Benchmark for C6N4S2Cl2 (P21/c)

### Volume
| source | value | notes |
|---|---|---|
| expt. | 15.53 Å³/atom | 293 K, diffraction |
| HSE06+D3 | 16.24 Å³/atom | calculated |
| r²SCAN+D3(BJ)-ATM | 15.38 Å³/atom | calculated |
| r²SCAN+D3(BJ) | 15.24 Å³/atom | calculated |
| rVV10 | 15.12 Å³/atom | calculated |
| r²SCAN+rVV10 | 14.94 Å³/atom | calculated |